Computed values

Formula & Space group & Case & Method & Volume per atom [Å^3/atom] & expt. \\
\hline
ScGe2NbO6 & Amm2, No. 38 & biaxial ε_∥ = -1%, (001) plane & PET-MAD-S 1.6 (machine-learned potential) & 13.5 & - \\
rock-salt TiC & Fm-3m & +1% uniaxial strain along [001] & DFT (PBE) & 10.2 & unstrained TiC (Fm-3m): volume = 10.13 Å³/atom (diffraction) \\
Co7GeSi & P3m1, No. 156 & - & DFT (PBE) & 11.1 & - \\
In2AuP3 & P3m1 & - & DFT (PBEsol) & 23.6 & - \\